DFT results

Q: What does HSE06 give for thortveitite (scandium disilicate)?
A: The theoretical least direct gap is 6.58 eV.

Q: What does r2SCAN give for tetragonal NdNi2Si2 in I4/mmm, no. 139 (remark: 4f moments left out)?
A: The net magnetic moment is 0.00 μB per atom.

Task: estimate the PBEsol result for Mo3Cr3C in Fd-3m.
Answer: density 8.84 g/cm³, energy above competing phases 57 meV/atom and states at Fermi level 1.12 per eV per atom

Task: estimate the r2SCAN result for NaCl-type gadolinium monoxide.
Answer: net magnetic moment 0.00 μB per atom

Q: What does r2SCAN give for the AlGa$_3$Zr$_3$(151) surface in No. 63?
A: The surface energy is 1.56 J/m².

Q: What does r2SCAN give for Pt$_{15}$CuSe$_{16}$ in No. 69?
A: The largest atomic moment is 0.24 μB, the magnetisation is 0.00 T and the lead of parallel spins over the best other order is -11 meV per magnetic atom.

Q: What does r2SCAN give for pseudobrookite ferric titanate?
A: The volume is 11.3 Å³ per atom.
Experiment gives it a volume of 11.32 Å³/atom (diffraction).

Q: What does r2SCAN give for wurtzite-stannite CdLi$_2$GeS$_4$?
A: The formation energy is -1.00 eV per atom.

Task: estimate the r2SCAN result for the ZrHf$_3$N(001) surface in No. 8 (remark: on the first side of (001), next to Hf and Zr).
Answer: energy of H2's fragments side by side in r2SCAN -2.25 eV

Q: What does r²SCAN+rVV10 give for HgAg$_2$GeSe$_2$S$_2$ in No. 5?
A: The net magnetic moment is 0.00 μB per atom.

Task: estimate the r2SCAN result for TcSb$_2$ in No. 58.
Answer: net magnetic moment 0.33 μB per atom

Q: What does HSEsol give for Cd$_8$Si$_8$Sb$_{15}$Se in No. 5?
A: The formation energy is 0.03 eV per atom.

Q: What does r²SCAN+rVV10 give for Sb3Te2S2 in C2/m?
A: The density is 5.52 g/cm³, the energy above competing phases is 119 meV/atom, the cohesive energy is 2.89 eV/atom and the states at Fermi level is 0.24 per eV per atom.

Task: estimate the a calculation of effective masses (r²SCAN on HSE06's structure, without spin-orbit coupling) result for Y$_2$Ba$_3$O$_6$ in No. 139.
Answer: density-of-states mass of the electrons 2.29 mₑ, density-of-states mass of the holes 2.71 mₑ, mean hole mass 1.70 mₑ, electrons' least distance to the next band, among the states near their edge 1.89 eV, electron mass in the lightest direction 0.87 mₑ and distance from the electrons' edge to the other spin's 0.00 eV

Task: estimate the r2SCAN result for the GeW$_2$O$_8$(100) surface in No. 13 (remark: perhaps lowered by a distortion).
Answer: surface energy 0.56 J/m²

Task: estimate the LDA result for Y4HfN5 in Immm (remark: 100% if the elements aren't told apart).
Answer: share of the equilibrium shape on its main form of face 66 %